Q: What does DFT-r2SCAN give for the (001) surface plane of rock salt rubidium fluoride (Fm-3m) (5.7 Å film)?
A: The electron affinity is 0.41 eV.

Task: estimate the PBEsol+U result for NaMnO2 (sodium manganese(III) oxide) (P-1).
Answer: largest spin moment on one atom 3.756 μB
In the lab, NaMnO2 (P-1) shows an ordered moment of 2.92 μB (for Mn, neutron powder diffraction).

Q: What does revPBE give for an indium-for-aluminum substitution (site 2 of 3) in Hf8Al3Ge (P422) (1 in 6) (remark: doubtful: it includes the strain energy of another functional's geometry)?
A: The substitution energy is 1.19 eV.

Task: estimate the r²SCAN+D3(BJ) result for a neutral V interstitial in WVS4 (P-6m2) (24-atom cell) (remark: doubtful).
Answer: spin polarisation near the Fermi level 3.28 %, net spin moment of the cell 2.911 μB and largest spin moment on one atom 2.188 μB

Q: What does revPBE give for a neutral fluorine interstitial defect in θ-aluminium oxide (30-atom cell, Al-rich) (remark: doubtful: it includes the strain energy of another functional's geometry)?
A: The defect formation energy is 1.11 eV.

Task: estimate the DFT-PBEsol result for the (100) surface plane of BaZnAsF (P4/nmm) (6.3 Å film).
Answer: calculated band gap 0.61 eV

Q: What does DFT-HSE06 give for the (11-20) surface plane of GaAl2Sb3 (P3m1) (10.9 Å film)?
A: The electron affinity is 4.13 eV.

Task: estimate the DFT-PBEsol result for a sheet of SnGe2Bi3Sb3Se12.
Answer: work function 5.57 eV

Task: estimate the DFT-r2SCAN result for a (110) film of AlNi (about 10 Å thick).
Answer: work function 4.86 eV

Task: estimate the SevenNet-0 (machine-learned potential) result for a neutral palladium-on-sodium antisite in Na4Pd3AuPb4 (C222) (24-atom cell, from the pure elements).
Answer: defect formation energy 0.62 eV

Q: What does DFT-r2SCAN give for the (110) surface plane of face-centered cubic gold (22.9 Å film)?
A: The density of states within about 0.2 eV of the Fermi level is 0.280 states/eV per atom.

Q: What does DFT-r2SCAN give for a neutral yttrium-on-scandium antisite (site 2 of 4) in YSc4Al2N7 (Cm) (42-atom cell, from the pure elements)?
A: The defect formation energy is 0.79 eV.

Task: estimate the DFT-PBEsol result for BaMn2Sb2 (I4/mmm).
Answer: largest spin moment on one atom 3.489 μB
In the lab, BaMn2Sb2 (I4/mmm) shows an ordered moment of 3.83 μB (for Mn, at 6 K, by neutron diffraction, on a single crystal).

Q: What does DFT-r2SCAN give for the (010) surface of BiSb3SeTe5 (Cm) (6.4 Å film) (remark: doubtful: it includes the strain energy of another functional's geometry)?
A: The surface energy is 0.29 J/m².

Q: What does DFT (LDA) give for the (010) surface plane of TiGeSi (Fdd2) (8.5 Å film)?
A: The surface energy is 2.07 J/m².

Q: What does DFT-r2SCAN give for Hf2TiCN2 (P3m1)?
A: The energy of formation is -1.73 eV per atom.

Q: What does DFT (LDA) give for a neutral vacancy on the zirconium sublattice in TiP-type zirconium monoarsenide (P63/mmc) (32-atom cell, As-rich) (remark: doubtful: it includes the strain energy of another functional's geometry)?
A: The defect formation energy is 1.08 eV.

Q: What does HSEsol give for ordered Cd0.5Hg0.5S0.125Se0.125Te0.75 (Pmm2)?
A: The calculated band gap is 0.40 eV.

Q: What does DFT-PBE give for In substituting for Sn in Na6Sn2S7 (C2/c) (1 in 4) (remark: doubtful)?
A: The net spin moment of the cell is 0.998 μB.

Q: What does DFT-PBE give for the (010) surface plane of ordered In0.5Al0.5N (Pmn21) (11.8 Å film)?
A: The work function is 4.99 eV.

Task: estimate the DFT-r2SCAN result for Al7P2As5 (R3m).
Answer: lattice constant a 3.974 Å and lattice constant c 68.14 Å

Q: What does EAM (force field) give for PdPb4 (Ccce)?
A: The volume is 28.9 Å³ per atom.

Task: estimate the WC result for a sheet of Bi2Te3 (dibismuth tritelluride).
Answer: electron affinity 4.63 eV

Q: What does DFT-PBEsol give for the (10-10) surface plane of wurtzite magnesium telluride (4.0 Å film)?
A: The mean distance to the nearest neighbour is 2.720 Å, the distance between the film's outermost nuclei is 1.999 Å and the shortest distance between two atoms is 2.720 Å.

Q: What does DFT-PBEsol give for the (001) surface plane of orthorhombic iridium monosilicide (12.5 Å film)?
A: The density of states within about 0.2 eV of the Fermi level is 0.466 states/eV per atom.

Task: estimate the DFT-r2SCAN result for a neutral Ta-on-Ni antisite in Ta3Ni2Si (Fd-3m) (24-atom cell).
Answer: density of states within about 0.4 eV of the Fermi level 0.798 states/eV per atom

Task: estimate the DFT-PBE result for the (10-10) surface plane of Ta2V3Si (P63/mmc) (12.8 Å film).
Answer: calculated band gap 0.00 eV

Q: What does DFT-PBEsol give for a silicon-for-aluminum substitution in CuPt-ordered Ga0.5Al0.5As (1 in 7) (remark: doubtful)?
A: The substitution energy is 1.67 eV.

Q: What does SevenNet-0 (machine-learned potential) give for ordered In0.5Al0.5Sb0.5As0.5 (P3m1)?
A: The bulk modulus is 48 GPa.

Task: estimate the DFT-PBEsol result for the (11-20) surface plane of NbAl (P-6m2) (5.9 Å film) (remark: doubtful).
Answer: density of states within about 0.2 eV of the Fermi level 0.819 states/eV per atom

Task: estimate the DFT (LDA) result for a sheet of ordered FeS0.5Se0.5 (remark: doubtful).
Answer: calculated band gap 0.00 eV

Task: estimate the DFT-PBE result for the (11-20) surface plane of Ga2CO (P3m1) (6.7 Å film).
Answer: mean distance to the nearest neighbour 1.935 Å, distance between the film's outermost nuclei 5.395 Å and shortest distance between two atoms 1.902 Å